Computed values

r2SCAN run on NbS4Tl3 (space group #217), Hg on the Tl site, Hg doping level: 16.7% finished: calculated widest gap in the density of states around E_F = 1.343 eV, calculated electronic gap between occupied and empty levels = 0.000 eV; vs observed: undoped NbS4Tl3 (I-43m): band gap 2.58 eV
HSE06 run on Ni3V2O8 (space group Cmce), Fe substituting for Ni (site 2 of 2), 1 in 6 (remark: doubtful) finished: calculated widest gap in the density of states around E_F = 1.970 eV; vs observed: undoped Ni3V2O8 (Kagome staircase, Cmce): band gap 2.29 eV (single crystal, 300 K, optical absorption)
r2SCAN run on beta-Al2O5Ti, Mn on the Ti site, 1 out of 6 finished: calculated widest gap in the density of states around E_F = 2.157 eV, calculated electronic gap between occupied and empty levels = 2.157 eV
HISS run on Ca2GeS4 (space group #4), As on the S site (site 3 of 4), 1 out of 16 finished: calculated widest gap in the density of states around E_F = 1.890 eV, calculated electronic gap between occupied and empty levels = 1.890 eV, M_tot per cell = 1 μ_B, largest single-site spin moment (m_max) = 0.401 μ_B
HSE06 run on AgGaTe2 (space group I-42d), As substituting for Te, 25% As finished: calculated widest gap in the density of states around E_F = 0.863 eV, calculated electronic gap between occupied and empty levels = 0.000 eV; vs observed: undoped AgGaTe2 (chalcopyrite, I-42d): band gap 1.32 eV (298 K, direct)
HSE06 run on As2Be2LiNa (space group #164), neutral interstitial Be, simulation box of 54 atoms (remark: doubtful: the moment doesn't fit the electron count, so bands are partly filled on this k-mesh) finished: calculated widest gap in the density of states around E_F = 1.310 eV, calculated electronic gap between occupied and empty levels = 0.000 eV, M_tot per cell = 0.750 μ_B, largest single-site spin moment (m_max) = 0.153 μ_B
HSE06 run on IrMnSnTi (space group #216), neutral Ir-on-Mn antisite defect, simulation box of 32 atoms finished: calculated widest gap in the density of states around E_F = 0.310 eV, calculated electronic gap between occupied and empty levels = 0.310 eV, largest single-site spin moment (m_max) = 0.867 μ_B
DD-RSH-CAM run on AlInSe6Zn3 (space group #146), Cl on the Se site (next to 1 In and 3 Zn), 1 out of 18 finished: calculated widest gap in the density of states around E_F = 1.488 eV, calculated electronic gap between occupied and empty levels = 0.788 eV, M_tot per cell = 1 μ_B, largest single-site spin moment (m_max) = 0.298 μ_B